Ba2AgAsO6 (I4/m, No. 87) / HISS / volume per atom: 13 Å^3/atom
Cd2Zn2S3Te (R3m), -3% biaxial strain in the (0001) plane / HISS+SOC / volume per atom: 23 Å^3/atom
Co2Ga2Ge (P-3m1, No. 164) / r²SCAN / volume per atom: 13 Å^3/atom
SnGe3S2Se2 (R3m, No. 160), biaxially strained by -1.5% in the (0001) plane / r²SCAN (remark: doubtful: it relaxed to a cell whose proportions differ from the given one's by over 8%) / volume per atom: 24 Å^3/atom
In5Al3As4Sb4 (R3m, No. 160) / PBEsol / volume per atom: 29 Å^3/atom
FeB2 (Pmmn) / HSEsol / volume per atom: 7 Å^3/atom [experiment: FeB2 (P6/mmm): volume 8.12 Å³/atom (diffraction)]
V2CuSi (P4/mmm, No. 123) / LDA / volume per atom: 12 Å^3/atom
BaSc2HfO6 (R3) / PBEsol / volume per atom: 13 Å^3/atom
Mo3Ni (Pm-3n) / HSE06 / volume per atom: 14 Å^3/atom
SnHfSi2O8 (Cmm2, No. 35) / HSE06 / volume per atom: 10 Å^3/atom
chalcopyrite copper indium sulfide (I-42d, No. 122), biaxially strained by +2% in the (001) plane / r²SCAN / volume per atom: 21 Å^3/atom [experiment: unstrained CuInS2 (I-42d): volume 21.20 Å³/atom (diffraction)]
CuAl2-type Ta2Ni (I4/mcm) / PBEsol / volume per atom: 15 Å^3/atom [experiment: volume 15.55 Å³/atom (diffraction)]
MoPt (Pmma, No. 51), biaxially strained by -0.8% in the (010) plane / PBEsol / volume per atom: 15 Å^3/atom
InGaSe2Te (Cm), -1.5% biaxial strain in the (001) plane / r2SCAN+D3(BJ) / volume per atom: 27 Å^3/atom
wurtzite ZnSe (P63mc), -1.5% biaxial strain in the (10-10) plane / r2SCAN+D4 / volume per atom: 22 Å^3/atom [experiment: unstrained ZnSe (P63mc): volume 22.39 Å³/atom (diffraction)]
TiW2Nb3C3 (R3) / HSE06 / volume per atom: 13 Å^3/atom